Computed values

## MoZrS4 (space group P-6m2), Bi substituting for S (next to 3 Mo), 1 in 16
PBE+D3(BJ) results
lattice parameter a: 3.374 Å
unit-cell parameter c: 11.92 Å
average distance from the dopant site to its 3 nearest neighbors: 2.898 Å
volume change per atom: 1.308 %

## 3R-cuprous aluminate
r2SCAN results
lattice parameter a: 2.843 Å
unit-cell parameter c: 16.97 Å
measured: a = 2.858, c = 16.929 Å (powder X-ray diffraction)

## rhombohedral ordered In₀.₅Al₀.₅P₀.₅Sb₀.₅ (space group No. 160)
r2SCAN results
lattice parameter a: 4.277 Å
unit-cell parameter c: 20.82 Å
ρ: 4.449 g/cm³
average distance from each atom to its closest neighbor: 2.490 Å
min. internuclear distance: 2.359 Å

## fluorite-type PtAl2 (space group Fm-3m), Ge substituting for Al, 1 in 16
PBEsol results
lattice parameter a: 5.896 Å
average distance from the dopant site to its 4 nearest neighbors: 2.549 Å
volume change per atom: 0.026 %